Computed values

L10 HgPt by AM05 -> longitudinal speed of sound 3.50 km/s, transverse speed of sound 1.50 km/s, Debye temperature 195 K [expt.: HgPt (phase not stated): Debye temperature 206 K (from two-phase Hg63Pt37 sample, Mössbauer recoil-free fraction)]
β-BH4Na [P42/nmc] by DFT-LDA -> volume 8 Å³ per atom
Ag2MoO4 [Fd-3m] by revPBE+D3 (remark: D3 may have made this false; of the electrons alone, at long wavelengths) -> refractive index 2.27, birefringence 0.000
AlB2-type B2Hf [P6/mmm] by AM05 -> lattice constant a 3.127 Å, lattice constant c 3.444 Å [expt.: a = 3.141, c = 3.47 Å (ZrB2 type, hexagonal, X-ray diffraction)]
cubic Laves phase Al2Ca by r2SCAN meta-GGA -> elastic constant C33 123 GPa, elastic constant C44 44.6 GPa, elastic constant C66 44.6 GPa
Ba2YInTe5 [Cmc21], on the r2SCAN+rVV10 structure by G0W0@HSE06 -> calculated band gap 1.9 eV [expt.: band gap 1.36 eV (powder, diffuse reflectance)]
GdH2NO5 [P21] by HSE06+D3 -> volume 10 Å³ per atom [expt.: volume 10.11 Å³/atom (296 K, diffraction)]
CrK2O4 [Pnma] by HSE06+D3 -> electronic permittivity 2.65
C6Cr23 [Fm-3m] by PBE0 -> net moment 0.1 μB per atom
rhombohedral Br3Cr by DFT (PBE) -> highest phonon at Γ with LO-TO splitting 295 cm⁻¹
VOCl [Pmmn] by MS2 -> calculated least direct gap 1.50 eV [expt.: optical gap 2.1 eV (roughly, at an unstated temperature, by optical absorption, on thin flakes)]
Ta2AlC MAX phase [P63/mmc] by r2SCAN0 -> energy of formation -0.7 eV per atom
Pb4V2O4(Se2O5)(SeO3)4 [Fdd2] by BEEF-vdW -> lattice constant a 12.513 Å, lattice constant b 26.099 Å, lattice constant c 13.573 Å [expt.: a = 12.215, b = 25.029 Å (single crystal, 296 K, single-crystal X-ray diffraction, on the paper's own axes)]
cubic RuSe2 by r2SCAN+rVV10 -> volume 18 Å³ per atom [expt.: volume 17.41 Å³/atom (diffraction)]
pyrite-type RhSe2 by PBE0 -> volume 18 Å³ per atom [expt.: volume 17.84 Å³/atom (diffraction)]
monoclinic O2W by r2SCAN+D4 -> lattice constant a 5.552 Å, lattice constant b 4.904 Å, lattice constant c 5.662 Å, cell angle β 120.77 degrees [expt.: a = 5.557, b = 4.899 Å (single crystal, 104 K, synchrotron single-crystal X-ray diffraction, on the paper's own axes)]
AuITe [P21/c] by rVV10 -> calculated least direct gap 0.76 eV [expt.: optical gap 0.9 eV (approximate value, spectral reflectance)]
antifluorite GeMg2 by HSE06+D3 -> Debye temperature 483 K [expt.: Debye temperature 492 K (from elastic constants measured by sound velocities at 80-300 K)]
CaZn2 [Imma] by PBE0 -> lattice constant a 4.624 Å, lattice constant b 7.395 Å, lattice constant c 7.579 Å [expt.: a = 4.591, b = 7.337, c = 7.667 Å (on the paper's own axes)]
inverse spinel Fe2NiO4 [Imma] by optB86b-vdW -> net moment 0.3 μB per atom [expt.: Fe2NiO4 (inverse spinel, Fd-3m): saturation moment per atom 0.329 μB (extrapolated to 0 K)]
palmierite-type Ba3O8V2 by r2SCANh -> volume 16 Å³ per atom [expt.: volume 15.88 Å³/atom (diffraction)]
KO6Os2 [Fd-3m] by r2SCAN+D4 -> lattice constant a 10.072 Å [expt.: a = 10.086 Å (diffraction)]
3C-CSi [F-43m], on the r2SCAN+rVV10 structure by r2SCAN meta-GGA -> electronic permittivity 6.51 [expt.: electronic permittivity 6.38 (3C, 298 K)]
ClFeO [Pmmn] by optB88-vdW -> volume 16 Å³ per atom [expt.: volume 16.47 Å³/atom (diffraction)]
monteponite (CdO) by optB86b-vdW -> TO phonon at Γ 254 cm⁻¹ [expt.: zone-centre TO phonon 270 cm⁻¹ (cubic)]
tetragonal BiOBr [P4/nmm] by PET-OMAD, harmonic, on a structure that the potential relaxed and DFT didn't (remark: without LO-TO splitting) -> top optical phonon 450 cm⁻¹
CaI2 [P-3m1], on the r2SCAN+rVV10 structure by PBE0 -> calculated least direct gap 5.88 eV
Nb2O15Pb2Se4 [C2/c] by DFT (PBE) -> energy of formation -1.5 eV per atom
Ga5Gd3O12 [Ia-3d] by revPBE -> calculated band gap 3.1 eV [expt.: band gap 5.66 eV (single crystal, spectroscopic ellipsometry and transmittance)]
B6Na3O13V [P212121] by optB86b-vdW -> energy of formation -2.5 eV per atom
BNi [Cmcm] by r2SCAN+rVV10 -> volume 8 Å³ per atom [expt.: volume 8.02 Å³/atom (diffraction)]
diamond cubic Si [Fd-3m] by rev-vdW-DF2 -> elastic constant C33 153 GPa, elastic constant C44 75.2 GPa, elastic constant C66 75.2 GPa [expt.: C33 165.7 GPa (single crystal, literature standard; sample axes, axes 1 and 2 not cube axes), C44 79.6 GPa (diamond, single crystal, pure)]